First-principles data

Formula; Space group; System; Method; Remark; WF [eV]; measured
Sn₄Pt; Ccce, #68; (0 0 1) face, slab thickness = 9.6 Å; PBE; -; 4.24; Sn4Pt (orthorhombic Sn4Pt, Ccce): work function 4.7 eV (film, (010) face, photoemission secondary electron cut-off)
NbTaP₂; Imm2, #44; (0 1 0) face, slab thickness = 8.4 Å; PBE; -; 4.72; -
TiSi; -; (010)-cut slab, approximately 8 Å thick; PBEsol; -; 3.65; -
SnPb₃; -; (0001)-cut slab, roughly 11 Å in thickness, outermost Pb sites occupied by Ge; PBEsol; -; 4.46; -
CrMoSi₂; P2₁, #4; (0 0 1) face, slab thickness = 14.1 Å; PBEsol; doubtful; 4.09; -
InAs; -; (001)-cut slab, approximately 14 Å thick; PBE; -; 4.58; -
Ni₂HfSi₂; I4/mmm, #139; (1 0 0) face, slab thickness = 5.6 Å; r2SCAN; -; 4.69; -
AgCuAl2; Imm2; (100) surface, 8.7 Å film; PW91; -; 3.93; -
GaNi₂Mg; Fm3̄m, #225; (1 1 0) face, slab thickness = 6.2 Å; r2SCAN; -; 4.37; -
In; Im3̄m, #229; (1 1 0) face, slab thickness = 13.2 Å; PBE; -; 3.79; In (I4/mmm): work function 4 eV
WNbS₂Se₂; Cm, #8; 2D slab, N = 4 layers; LDA; doubtful; 5.67; -
In₃Sc; -; (111)-cut slab, roughly 13 Å in thickness, outermost In sites occupied by Ga; PBE; -; 3.99; -